DFT results

Ta<sub>4</sub>VN<sub>5</sub> (space group #187) | WC | density of states within about 0.2 eV of the Fermi level: 0.070 states/eV per atom
RuPd (space group #166) | r²SCAN | density of states within about 0.2 eV of the Fermi level: 1.329 states/eV per atom | mean Fermi velocity: 4.046 10⁵ m/s | energy relative to the P4/mmm structure: -46.56 meV/atom
Si<sub>2</sub>GeC (space group #8), P = 16 GPa | PBE+D3 | density of states within about 0.2 eV of the Fermi level: 0.175 states/eV per atom
tungsten diselenide, isolated sheet, +4% equibiaxial in-plane strain | optB86b-vdW | lowest optical phonon at the zone centre (negative if imaginary): 163.8 cm⁻¹
MoTiS<sub>3</sub>Te (space group #156) | r2SCAN+rVV10 | calculated band gap: 0.00 eV
spinel Sn3N4 (space group Fd-3m) | PET-OMat-S (machine-learned potential) | volume: 13.6 Å³ per atom
strontium copper tungstate (space group #87), P = 10 GPa | GGA-PBE | net magnetic moment: 0.10 μB per atom
Ti<sub>2</sub>Si<sub>3</sub>C<sub>3</sub>Sn<sub>2</sub> (space group #160) | optB86b-vdW (remark: doubtful: it includes the strain energy of another functional's geometry) | formation energy: 0.30 eV per atom
wurtzite aluminum arsenide, fixed GaAs cell | PET-OMAD-S (machine-learned potential) | elastic constant C44: 28.77 GPa | Poisson's ratio (Hill average): 0.292 | longitudinal speed of sound in a polycrystal: 5.653 km/s | transverse speed of sound in a polycrystal: 3.063 km/s | elastic Debye temperature: 359.3 K [experimental value: unstrained AlAs (F-43m): Poisson's ratio 0.27, longitudinal speed of sound 5.7 km/s (approximate, derived from GaAs/AlAs superlattice line frequencies with elastic model, along growth axis, Raman folded acoustic phonons); unstrained AlAs (sphalerite, F-43m): Debye temperature 417 K]
Dion–Jacobson layered perovskite CsLaNb<sub>2</sub>O<sub>7</sub>, uniaxial [100] strain of -2% | GGA-PBE | volume: 15.9 Å³ per atom [experimental value: unstrained CsLaNb2O7 (P4/mmm): volume 15.49 Å³/atom (296 K, diffraction)]
A15 Mo3Os (space group Pm-3n) | GGA-PBE | lowest optical phonon at the zone centre (negative if imaginary): 90.80 cm⁻¹
Janus SnSSe (space group #156) | PET-MAD-S 1.6+D3(BJ) (machine-learned potential) | elastic constant C44: 9.83 GPa
Re<sub>3</sub>Ir (space group #139) | MACE-MPA-0 (machine-learned potential) | volume: 14.8 Å³ per atom
WMoSe2Te2 (space group P3m1), -2% biaxial strain in the (0001) plane | optB88-vdW | volume: 23.7 Å³ per atom
Fe<sub>3</sub>CoPtNi (space group #156), (0001) biaxial strain, ε<sub>∥</sub> = -2.25%, ε<sub>⊥</sub> = 0 | LDA | largest spin moment on one atom: 2.270 μB | energy relative to the unstrained cell: 19.31 meV/atom
alpha-germanium nitride, (10-10) biaxial strain, ε<sub>∥</sub> = +2%, ε<sub>⊥</sub> = 0 | r²SCAN | mean electron effective mass: 0.23 electron masses
YLuSi<sub>2</sub>O<sub>7</sub> (space group #5), biaxial ε<sub>∥</sub> = +0.8%, (001) plane | GGA-PBE | calculated smallest direct gap: 4.668 eV
BiInSe<sub>3</sub>, isolated sheet, +0.75% equibiaxial in-plane strain | HSE | calculated band gap: 1.82 eV
ordered Mn<sub>3</sub>Si<sub>0.5</sub>Ge<sub>0.5</sub>C (space group #123) | MACE-MPA-0 (machine-learned potential) (remark: without LO-TO splitting) | highest zone-center phonon frequency: 626 cm⁻¹
MnZn3SeTe3 (space group Amm2) | GGA-PBEsol (remark: doubtful) | mean electron effective mass: 0.92 electron masses
AgBiSeTe (space group #160), (11-20) biaxial strain, ε<sub>∥</sub> = +2.4%, ε<sub>⊥</sub> = 0 | revPBE+D3(BJ) (remark: doubtful: the k-points may have missed a band edge, or a crossing of bands) | mean electron effective mass: 0.42 electron masses
omega-phase titanium, biaxial ε<sub>∥</sub> = -0.8%, (11-20) plane | GGA-PBEsol | calculated band gap: 0.00 eV [experimental value: unstrained Ti (P63/mmc): band gap 0 eV (a metal, no gap)]
zinc-blende GaAs (space group F-43m) | AM05 | volume: 23.3 Å³ per atom [experimental value: volume 22.59 Å³/atom (diffraction)]
Na<sub>2</sub>NbNO<sub>6</sub> (space group #155), P = 7.5 GPa | GGA-PBEsol | change in volume: -18.02 %